First-principles data

Calculations on Ti3Sn5 (Pmmm) with AM05 yield a calculated band-gap energy of 0.00 eV.
Calculations on Ag6SeO6 (R-3) ((11-20) biaxial strain, ε = -1%) with HSE yield a calculated band-gap energy of 0.93 eV.
With SCAN, we obtain for CoRhNi4Zn2C2 (I4/mmm) a calculated band-gap energy of 0.00 eV.
Calculations on Ru3Cd7 (Im-3m) with MVS yield a calculated band-gap energy of 0.00 eV.
Calculations on BaNb7O9 (P4/mmm) with optB88-vdW yield a calculated band-gap energy of 0.00 eV.
With TPSS, we obtain for La5As4Bi (R-3m) a calculated band-gap energy of 0.00 eV.
With GW (G₀W₀@r2SCAN), we obtain for CsGaBr6 (P1) a calculated band-gap energy of 4.95 eV.
Calculations on C6H9FO4 (P2_12_12_1) (at 2 GPa) with HSE06+D3(BJ) yield a calculated band-gap energy of 5.97 eV.
Calculations on CuAuAl2S4 (I-4) (at 2 GPa) with evGW0@r2SCAN yield a calculated band-gap energy of 2.41 eV.
Calculations on ilmenite-type MgGeO3 (R-3) (-0.5% uniaxial strain along [0001]) with DD-r2SCANH yield a calculated band-gap energy of 7.56 eV. Experiment gives unstrained MgGeO3 (Pbca) an optical gap of 5.68 eV (polycrystal, 295 K, diffuse reflectance).
Calculations on LaSO (Cmce) with evGW0@r2SCAN yield a calculated band-gap energy of 3.28 eV. Experimentally, LaSO (Cmce) has an optical gap of 2.56 eV (the onset of absorption within the sulphur pairs, at an unstated temperature, by diffuse reflectance, on a powder).
With r2SCAN+D3(BJ), we obtain for V3ZrS8 (R-3m) (at the lattice parameters of Hf3ZrS8) a calculated band-gap energy of 0.00 eV.
Calculations on TlInSe (C2/m) (+1.5% biaxial strain in the (001) plane) with HSE yield a calculated band-gap energy of 0.00 eV.
With PBE0-1/3, we obtain for Rb2FeBr5 (I4mm) (remark: not the ground state) a calculated band-gap energy of 4.09 eV.
Calculations on CH6F6N3As (R-3m) (at 6 GPa) with B3LYP yield a calculated band-gap energy of 4.94 eV.
Calculations on Ge2Se3 (R-3) with vdW-DF2 yield a calculated band-gap energy of 0.00 eV. In the lab, Ge2Se3 (amorphous) shows an optical gap of 1.8 eV.
Calculations on WV2CN2 (Fmmm) (on the lattice of CrV2CN2) with HSE yield a calculated band-gap energy of 0.00 eV.
With TM, we obtain for MoCu3 (P6_3/mmc) a calculated band-gap energy of 0.00 eV.
Calculations on anti-Ruddlesden–Popper Ca4Bi2O with SOGGA11-X yield a calculated band-gap energy of 2.83 eV.
Calculations on PbB2ZrO6 (R-3) with HSEsol yield a calculated band-gap energy of 5.35 eV.
Calculations on CoPt6Fe5 (Cmmm) (at 10 GPa) with OFR2 yield a calculated band-gap energy of 0.00 eV.
With HSE03, we obtain for Ni3Au6Sn2Bi (P3m1) a calculated band-gap energy of 0.00 eV.
With GAM, we obtain for CeCo3B2 (P6/mmm) ((0001) biaxial strain, ε = +3%) a calculated band-gap energy of 0.00 eV. Experimentally, unstrained CeCo3B2 (P6/mmm) has a band gap of 0 eV (a metal, no gap).
Calculations on Ag2InAsSe4 (I-4) (at the lattice parameters of Ag2InAsTe4) with HSE yield a calculated band-gap energy of 1.27 eV.
With HSE06+D3, we obtain for C6H12N2S4 (P-1) a calculated band-gap energy of 1.45 eV.
With WC, we obtain for BiSbO4 (I4_1/amd) a calculated band-gap energy of 2.28 eV.
Calculations on C7H5P (Pc) (+0.5% [010] uniaxial strain) with HSE06+D3 (remark: doubtful: the cell may not be fully relaxed) yield a calculated band-gap energy of 3.80 eV.
Calculations on wurtz-stannite AgCd2GaS4 ((001) biaxial strain, ε = -4.5%) with HSE yield a calculated band-gap energy of 2.08 eV. Measurements on unstrained AgCd2GaS4 (orthorhombic, Pmn21) find an optical gap of 2.15 eV (300 K).
Calculations on ZrTa3O6 (R-3) with evGW0@r2SCAN yield a calculated band-gap energy of 2.23 eV.
With r2SCAN+D3(BJ), we obtain for Rb6GaBAs4 (C2) (at the lattice parameters of Cs6GaBAs4) a calculated band-gap energy of 1.18 eV.
Calculations on SrAl2TiO6 (R32) with r²SCAN yield a calculated band-gap energy of 2.14 eV.
With GGA-PBEsol, we obtain for Rb3Cs3Cd6AsP5 (P31m) (uniaxial [1-100] strain of -2.25%, laterally clamped) a calculated band-gap energy of 0.17 eV.